Simulation summary

| formula | symmetry | case | method | remark | result | measured |
|---|---|---|---|---|---|---|
| ZnSnSeTe | P63mc | ultrathin sheet, 1 layer | HSE06 | - | calculated minimum direct band gap 2.495 eV | - |
| Ga3BN2P2 | P3m1 | - | PBEsol | - | average DOS within approximately ±0.2 eV of the Fermi level 0.056 states/eV per atom; polycrystalline shear modulus in the Voigt-Reuss-Hill approximation 74.85 GPa; modulus of elasticity (Hill average) 189.6 GPa; c11 234.3 GPa; c12 84.75 GPa; c13 65.00 GPa | - |
| Mo3Nb | Immm | - | r2SCAN | - | cell parameter a 4.497 Å; unit-cell parameter b 4.502 Å; lattice constant c 6.371 Å; mass density 9.805 g cm⁻³; mean nearest-neighbor separation 2.755 Å; Nb–neighbour distance averaged over the 8 closest atoms 2.756 Å | - |
| Al6Ag | I4/mmm | (101) facet, 8.6 Å film | TASK | - | average DOS within approximately ±0.2 eV of the Fermi level 0.366 states/eV per atom | - |
| InZn3AgS5 | P1 | - | mBEEF | - | calculated widest band gap in the vicinity of the Fermi level 1.919 eV; calculated E_gap (HOMO-LUMO) 1.919 eV | - |
| Sn3AlCa4 | I4/mcm | (101) facet, 13.3 Å film | LDA | doubtful: it includes the strain energy of another functional's geometry | E_surf 0.9 J m-2 | - |
| Zn2Au5Pt | R-3m | far pair | MACE-MPA-0 (machine-learned potential) | - | pair interaction energy (negative = attractive) -0.022 eV | - |
| Nb5W4 | I4/mmm | Hf substituting for Nb (8-fold site), 1 in 15 | r2SCAN | - | average DOS within approximately ±0.4 eV of the Fermi level 0.827 states/eV per atom | - |
| PtNb2Ti | P42/mmc | neutral titanium vacancy, 32-atom cell, from the pure elements | r2SCAN | - | energy of formation 3.0 eV | - |
| MgTi | P4/nmm | (101) surface, 8.2 Å film | SCAN+rVV10 | doubtful: it includes the strain energy of another functional's geometry | E_surf 1.6 J m-2 | - |
| InTe | I4/mcm | (101) facet, 5.4 Å film | HSE06 | - | calculated E_gap 1.0 eV | bulk InTe (I4/mcm): band gap = 0.22 eV (polycrystal, optical absorption) |
| CuAg3Pd12 | P4/mmm | neutral palladium vacancy (site 3 of 5), 32-atom cell, from the pure elements | PBEsol | - | energy of formation 1.4 eV | - |